formula & space group & system & theory & remark & result & experimental value \\
\hline
baddeleyite (zirconium dioxide) & - & F$_\text{O}$ center (3-fold site), substituted fraction x = 1/16 & DFT-PBEsol & - & substitutional energy 1.1 eV & - \\
GaScAl$_{2}$O$_{6}$ & R3, #146 & Ge$_\text{Sc}$ center, substituted fraction x = 1/4 & DFT-PBEsol & - & cell parameter a 4.978 Å; unit-cell parameter c 13.25 Å; avg. dopant–NN distance (6 neighbors) 2.109 Å; atomic volume change ΔΩ/Ω$_{0}$ 0.006 % & - \\
ScBi$_{2}$FeO$_{6}$ & R3, #146 & neutral Fe$_\text{Bi}$ center (site 1 of 2), supercell size: 30 atoms, reference: pure elements & DFT (LDA) & doubtful: it includes the strain energy of another functional's geometry & formation enthalpy 1.6 eV & - \\
Li4WO4 & I4/m & - & DFT-PBEsol & - & computed band gap 0.0 eV & - \\
orthorhombic dimolybdenum carbide & - & - & DFT (LDA) & - & cell parameter a 4.690 Å; length of lattice vector b 5.966 Å; unit-cell parameter c 5.149 Å & a = 4.731 Å (powder XRD, on the paper's own axes) \\
wurtzite aluminum arsenide(10$\bar{1}$0) surface & P6$_{3}$mc, #186 & 14.0 Å thick film & HSE06@PBE & - & electron affinity 3.6 eV & AlAs (zincblende, F-43m): electron affinity 3.5 eV (298 K) \\
AgAl & P$\bar{6}$m2, #187 & - & MACE-MPA-0 (machine-learned potential) & - & volume per atom 17 Å3/atom & AgAl (R-3m): volume 17.18 Å³/atom (diffraction) \\
HfSSe & P3m1, #156 & 2D sheet, 1L & DFT (LDA) & doubtful & electron affinity 5.4 eV & - \\
Ba$_{2}$ZrTiO$_{6}$ & P4mm, #99 & - & DFT (r2SCAN) & - & computed band gap 2.9 eV & Ba2ZrTiO6 (alloy, Pm-3m): band gap 3.3 eV (diffuse reflectance) \\
zinc-blende cadmium sulphide(110) surface & F$\bar{4}$3m, #216 & 6.3 Å thick film & PBE0@PBE & - & electron affinity 3.6 eV & CdS (P63mc): electron affinity 4.8 eV (single crystal, photoemission) \\
ilmenite-type MgSnO3 & R-3 & (0001) surface, 4.8 Å film & MACE-MPA-0 (machine-learned potential) & - & surface energy 1.0 J/m2 & - \\
In$_{4}$TeSe$_{2}$S & Pm, #6 & 2D sheet, 1L & PBEsol+D3(BJ) & - & CBM effective mass 0.20 mₑ & - \\
Nb2CN & Imm2 & (100) surface, 9.0 Å film & DFT (r2SCAN) & - & work function Φ 4.0 eV & - \\
RuCo5Ni & Cm & (010) surface, 5.1 Å film & DFT-PBE & - & density of states within about 0.2 eV of the Fermi energy 1.425 states/eV per atom; spin polarization near the Fermi level -36.87 %; maximum spin magnetic moment on a single atom 1.924 Bohr magnetons & - \\
FeNiP$_{4}$(110) surface & P2/m, #10 & 10.0 Å thick film & PET-OMat-S (machine-learned potential) & - & surface energy 0.8 J/m2 & - \\
iridium dioxide (IrO$_{2}$) & Pa$\bar{3}$, #205 & (001) face, 4.9 Å thick film & DFT-PBE & doubtful: it includes the strain energy of another functional's geometry & surface energy 1.7 J/m2 & - \\
nickel disilicide (NiSi$_{2}$) & Fm$\bar{3}$m, #225 & (111) face, 9.4 Å thick film & DFT-PBE & - & surface energy 1.0 J/m2 & - \\
Zr$_{4}$AlPb(11$\bar{2}$0) surface & P$\bar{6}$m2, #187 & 7.5 Å thick film & DFT-PBEsol & - & mean NN distance 2.875 Å; slab thickness d between the centres of the outermost atoms 5.901 Å; smallest interatomic separation 2.789 Å & - \\
AgCuNiSn & F$\bar{4}$3m, #216 & - & DFT-PBEsol & - & wavenumber of the lowest-lying optical phonon at the Brillouin zone centre (negative if imaginary) 135.3 cm⁻¹ & - \\
NaCuSe(100) surface & P4/nmm, #129 & 10.1 Å thick film & revPBE & - & electron affinity 3.2 eV & - \\
2H-vanadium disulfide & P6$_{3}$/mmc, #194 & 2D sheet, 1L & rev-vdW-DF2 & - & density of states within about 0.2 eV of the Fermi energy 0.462 states/eV per atom; spin polarization near the Fermi level -10.52 %; maximum spin magnetic moment on a single atom 0.806 Bohr magnetons & - \\
NaLaOSe & R3m, #160 & - & DFT-PBE & - & formation energy -2.1 eV/atom & - \\
PtPd$_{2}$Bi$_{3}$(11$\bar{2}$0) surface & R$\bar{3}$c, #167 & 11.2 Å thick film & DFT-PBEsol & - & mean NN distance 2.782 Å; slab thickness d between the centres of the outermost atoms 9.614 Å; smallest interatomic separation 2.767 Å & - \\
antimony sulfide (Sb$_{2}$S$_{3}$) & R$\bar{3}$m, #166 & 2D sheet, 1L & PBE+D3(BJ) & - & CBM effective mass 0.16 mₑ & - \\
Ga$_{2}$S$_{2}$Te & I4$_{1}$md, #109 & - & DFT-PBEsol & - & cell parameter a 7.081 Å; unit-cell parameter c 10.16 Å & - \\
Al2TaNbO8 & Cm & - & DFT (LDA) & - & volume per atom 12 Å3/atom & - \\
Ge$_{5}$Si & P3m1, #156 & P$_\text{Si}$ center (site 2 of 2), substituted fraction x = 1/6 & SevenNet-0 (machine-learned potential) & - & substitutional energy 0.1 eV & - \\
B2 CoAl & Pm-3m & (110) surface, 12.0 Å film & DFT-PBEsol & - & work function Φ 5.0 eV & - \\
orthorhombic CsPbBr3 & Pnma & (010) surface, 4.7 Å film & PBEsol+D3 & - & electron affinity 2.4 eV & - \\
LaY$_{3}$Al$_{8}$ & P$\bar{4}$m2, #115 & neutral La$_\text{Y}$ center (next to 12 Al and 4 Y), supercell size: 24 atoms, reference: pure elements & DFT-PBEsol & doubtful: it includes the strain energy of another functional's geometry & formation enthalpy 0.2 eV & - \\
indium(III) antimonide (InSb) & - & - & PET-OMat-S (machine-learned potential) & - & highest phonon frequency at q = 0 for the cell used in the calculation 161.2 cm⁻¹ & - \\
ZrCrCN & P3m1 & (11-20) surface, 7.6 Å film & DFT-PBEsol & - & work function Φ 3.2 eV & - \\